DFT results

With derived from r2SCAN and from the RPA on the volume (on r2SCAN's orbitals), we obtain for Li4SrP2 (R-3m) a RPA-induced shrinkage of 1.7 %.

With r2SCAN+rVV10, we obtain for HgTe (F-43m) a mean atomic volume of 34.7 A^3/atom. In experiments on it, the volume is 33.70 Å³/atom (diffraction).

Calculations on the (131) surface of LiLa4NiO8 (Cmmm) with r2SCAN yield a γ_surf of 1.10 J m-2.

With r2SCAN, we obtain for Ba3ScB9O18 (P63/m) a mean atomic volume of 11.8 A^3/atom.